Task: estimate the HSE06 result for LiNbO3-type ZnTiO3 in R3c (+1.2% uniaxial strain along [0001]).
Answer: volume 10.3 Å3/atom

Task: estimate the BEEF-vdW result for the Ru-Ni-Cu-Al compound RuNiCu3Al5 in P4mm, No. 99.
Answer: volume 13.3 Å3/atom

Q: What does rev-vdW-DF2 give for B19 TiPd (+1% [001] uniaxial strain)?
A: The density of electronic states g(E) within roughly 0.2 eV on either side of the Fermi level is 1.129 states/eV per atom and the mean Fermi velocity ⟨vF⟩ is 3.019 10⁵ m/s.

Q: What does TPSSh give for Li2BaCrO4 in I-42m (spins up-up-down-down)?
A: The magnetic moment is 0.00 μB per atom.

Q: What does LDA give for CuAl3As2S2 in P-4m2?
A: The electron effective mass is 0.21 m_e.

Q: What does HSE06 give for barium nickel oxide (BaNiO2) in Cmcm, No. 63 (+0.8% biaxial strain parallel to (100))?
A: The computed minimum direct band gap is 2.950 eV, the harmonic average of the effective mass of holes over crystal directions is 1.688 m_e, the energy difference ΔE with respect to the unstrained lattice is 0.944 meV per atom and the avg. in-plane stress (+ = tension) is 1.448 GPa.

Task: estimate the r2SCAN result for TiRuSb2O8 in Amm2.
Answer: density ρ 5.716 g cm⁻³, mean nearest-neighbour distance 1.957 Å, unit-cell edge length a 5.383 Å, lattice parameter b 3.777 Å, c 14.87 Å and ⟨d⟩ from the Sb site to its 6 NNs 2.270 Å

Task: estimate the HSE06 result for NbAg2 in P6/mmm (on the lattice of NbCu2).
Answer: density of electronic states g(E) within roughly 0.2 eV on either side of the Fermi level 0.176 states/eV per atom, mean Fermi velocity ⟨vF⟩ 8.330 10⁵ m/s, VRH shear modulus G 152.4 GPa, VRH-averaged elastic modulus E 406.4 GPa, elastic tensor component C11 689.3 GPa and elastic tensor component C12 330.3 GPa

Task: estimate the MACE-MPA-0 (machine-learned potential) result for lead magnesium selenide (PbMgSe2) in P4/mmm, No. 123.
Answer: wavenumber of the lowest-lying optical phonon at the Brillouin zone centre (negative if imaginary) -118.5 cm-1

Q: What does optB88-vdW give for CClN in P4/nmm, No. 129?
A: The electron effective mass is 0.82 m_e.

Q: What does PET-OMat-S (machine-learned potential) give for the Ru-Co-Ni compound RuCo2Ni in Cm, No. 8 (+4.5% biaxial strain parallel to (010))?
A: The volume is 12.4 Å3/atom.

Task: estimate the CAM-B3LYP result for ScIn2BN4 in R3m, No. 160.
Answer: computed E_gap 4.78 eV

Q: What does rSCAN give for hafnium magnesium gallium nitride (Hf4MgGaN2) in P-6m2, No. 187?
A: The density of electronic states g(E) within roughly 0.2 eV on either side of the Fermi level is 0.401 states/eV per atom.

Q: What does PBEsol+DMFT give for the V-Au-Li compound VAu6Li in P4/mmm, No. 123 (in the unit cell of VAu6Cu)?
A: The computed E_gap is 0.00 eV.

Q: What does PBEsol give for LiBa2O6Br in Fm-3m, No. 225 (remark: doubtful)?
A: The harmonic average of the effective mass of holes over crystal directions is 1.589 m_e.

Task: estimate the PBEsol result for Zr4Se3S in C2.
Answer: VRH shear modulus G 84.16 GPa, VRH-averaged elastic modulus E 209.8 GPa, Poisson's ratio from the Hill-averaged bulk and shear moduli 0.246, longitudinal sound speed in the polycrystalline material 5.994 km s⁻¹, S-wave velocity of the polycrystalline material 3.478 km s⁻¹ and θD^el 431.3 K

Task: estimate the PBEsol+DMFT result for Tl2VSCl5 in I4mm.
Answer: largest long-lived d-shell local moment in the paramagnetic state 0.000 μ_B and largest instantaneous d-shell magnetic moment 1.625 μ_B

Task: estimate the HSE06+D3(BJ) result for niobium platinum sulfide (NbPtS4) in P2/m, No. 10.
Answer: volume 18.4 Å3/atom

Q: What does HSE06+D3 give for C4H8N3O4P in P1, No. 1 (at 4.5 gigapascals)?
A: The computed E_gap is 4.43 eV.

Task: estimate the rev-vdW-DF2 result for YSeCl in Pmmn, No. 59.
Answer: bulk elastic modulus 28 GPa

Q: What does r2SCAN give for scandium bismuth sulfide (ScBiS) in P4/nmm, No. 129?
A: The E_form is -1.05 eV/atom.

Task: estimate the LDA result for niobium molybdenum telluride (Nb2MoTe6) in C2/m, No. 12 (remark: doubtful: it includes the strain energy of another functional's geometry).
Answer: E_form -0.34 eV/atom

Q: What does LDA give for magnesium mercury zinc sulfide (MgHgZnS3) in P3m1, No. 156?
A: The volume is 21.6 Å3/atom.

Experimentally, SrB2F8 (Pbca) has a volume of 14.03 Å³/atom (296 K, diffraction).
Q: What does LDA give for SrB2F8 in P-3m1, No. 164?
A: The volume is 11.4 Å3/atom.

In experiments on CoSe2 (phase not stated) at ambient pressure, the band gap is 0 eV (a metal, no gap).
Task: estimate the HSE06 result for CoSe2 in C2/m (at 9 GPa).
Answer: computed E_gap 0.00 eV

Q: What does HSE06 give for CaPd2GeSi in P4/nmm, No. 129?
A: The volume is 18.2 Å3/atom.

Task: estimate the SCAN+rVV10 result for the Hf-Au-Al compound Hf2AuAl in I4/mmm, No. 139.
Answer: volume 18.0 Å3/atom

Task: estimate the PBEsol+DMFT result for Hf4CrC2Te in P-6m2, No. 187.
Answer: largest long-lived d-shell local moment in the paramagnetic state 3.667 μ_B and largest instantaneous d-shell magnetic moment 3.896 μ_B

Task: estimate the PET-OMat-S (machine-learned potential) result for sodium lithium actinium phosphide (NaLi2AcP2) in P-3m1, No. 164.
Answer: E_form -0.91 eV/atom

Task: estimate the QSGW result for K2NaGeOF5 in I4mm (+2.25% biaxial strain in the (110) plane).
Answer: computed E_gap 8.61 eV

Q: What does PBE0 give for SrMg2P2O8 in R3m, No. 160?
A: The computed minimum direct band gap is 6.171 eV.

Task: estimate the HSE06 result for yttrium cobalt fluoride (YCoF6) in R-3, No. 148 (in the unit cell of InCoF6).
Answer: magnetic moment 0.50 μB per atom